DFT (PBEsol) run on Nb4P5 (#87), -0.5% (001) biaxial strain finished: volume = 16 Å³ per atom
HSE06 hybrid DFT run on Pd6AuCu (#123), -1.2% [001] uniaxial strain finished: volume = 15 Å³ per atom
HISS+SOC run on Zr2PtIr3Si4 (#115) finished: volume = 15 Å³ per atom
r2SCAN meta-GGA run on ordered In0.4Ga0.6P0.8Sb0.2 (#8) finished: volume = 24 Å³ per atom
DFT (PBEsol) run on Hf8Co3Cu (#21) finished: volume = 18 Å³ per atom
HISS run on Ca2YTe3 (#164) finished: volume = 31 Å³ per atom
PET-OMat-S (machine-learned potential) run on CsMnI3 (Pm-3m) finished: volume = 40 Å³ per atom [experimental value: CsMnI3 (P63/mmc): volume 40.42 Å³/atom (diffraction)]
DFT (PBEsol) run on CaIr2Sn7 (#139) finished: volume = 23 Å³ per atom